DFT results

InGa3SbAs3 in Pm by SG4 -> volume 25 A^3/atom
orthorhombic ZrSrO3 in Pnma, no. 62, +1% biaxial strain in the (001) plane by DFT (PBEsol) -> volume 14 A^3/atom [experiment: unstrained ZrSrO3 (Pnma): volume 13.79 Å³/atom (diffraction)]
SnPb3Se3Te in R3m by r2SCAN+SOC -> ΔH_f -0.4 eV/atom
VWSiGe3 in Cm, no. 8 by PET-OMAD-S (machine-learned potential) -> lowest optical phonon frequency at Γ (imaginary shown as negative) 146.5 cm^-1